DFT results

We ran PBEsol on the (010) PtCoSi2 surface (space group Pmc2_1) (film 5.9 angstroms in thickness) and found that its avg. NN distance rNN is 2.266 Å, its extent of the slab's atomic coordinates along the surface normal is 4.630 Å and its shortest interatomic distance d_min is 2.235 Å.
We ran PBEsol on an antimony-for-germanium substitution (SbGe) (next to 6 Te) in SnGe2SeTe2 (space group P3m1) (1/8 substitution) (remark: doubtful: it includes the strain energy of another functional's geometry) and found that its ΔE_sub is 0.60 eV.
We ran PBE+D3(BJ) on a neutral sulfur vacancy defect (VS) (site 2 of 3) in Bi4S3Te3 (space group P1) (30 atoms per supercell) and found that its average outward relaxation of the first-neighbor shell around the defect is -0.053 Å and its largest atomic shift in the host crystal is 0.416 Å.
We ran r2SCAN on the (100) Ti2Ag2SiGe surface (space group Pmn2_1) (film 5.7 angstroms in thickness) and found that its avg. NN distance rNN is 2.536 Å, its extent of the slab's atomic coordinates along the surface normal is 4.452 Å and its shortest interatomic distance d_min is 2.500 Å.
When the (110) NiPtFe2 surface (space group Pmmm) (film 8.5 angstroms in thickness) is calculated with PBEsol, the magnetic moment per atom is 1.68 Bohr magnetons per atom.
When a tin-for-gallium substitution (SnGa) (site 3 of 3) in AlGa5As6 (space group Cm) (6.67% Sn-doped) is calculated with PBE, the computed energy separation between the highest filled and lowest empty states is 0.000 eV.
We ran HSE06 on tetragonal scheelite bismuth orthovanadate and found that its computed lowest direct bandgap is 3.346 eV.
We ran PBE on the (11-20) surface of w-BN (space group P63mc) (10.2 Å film) and found that its computed lowest direct bandgap is 4.299 eV. Experiment gives BN (hexagonal (layered), P63/mmc) a smallest direct gap of 6.42 eV (film, 300 K, photocurrent excitation spectroscopy).
We ran vdW-DF-C09 on a (110) film of GaP (about 8 Å thick, with As for the outermost P) and found that its electron affinity χ is 4.03 eV.
We ran r2SCAN on IrRh4Al5 (space group P4/m) (remark: doubtful) and found that its density of states within about 0.4 eV of the Fermi energy is 0.258 states/eV per atom.
We ran PBE on a selenium-for-bismuth substitution (SeBi) in Bi2Mg2Ba (space group P-3m1) (1/12 substitution) and found that its computed largest Eg near the Fermi energy is 0.492 eV and its computed energy separation between the highest filled and lowest empty states is 0.000 eV.
We ran PBEsol on the (11-20) Ag2ClBr surface (space group R-3m) (film 5.9 angstroms in thickness) and found that its electron affinity χ is 4.85 eV.
When an ultrathin sheet of BiScSSeTe is calculated with PBEsol (remark: doubtful), the ionization potential (IP) is 5.51 eV.
When Ru3RhAl4 (space group Im-3m) is calculated with r2SCAN, the unit cell dimension a is 5.960 Å.
When the (001) C54 titanium disilicide surface (space group Fddd) (film 6.4 angstroms in thickness) is calculated with PBE, the avg. NN distance rNN is 2.546 Å, the extent of the slab's atomic coordinates along the surface normal is 4.327 Å and the shortest interatomic distance d_min is 2.523 Å.
When a sheet of CrGaS2Br2 (space group Pmm2) (1 layer) is calculated with PBEsol, the magnetic moment per atom is 0.50 Bohr magnetons per atom.